Simulation summary

vdW-DF-cx run on monoclinic LiN₃ [C2/m, No. 12] finished: volume = 10.7 Å³/atom
SG4 run on Ag finished: volume = 16.7 Å³/atom; vs experimental value: volume 16.87 Å³/atom (diffraction)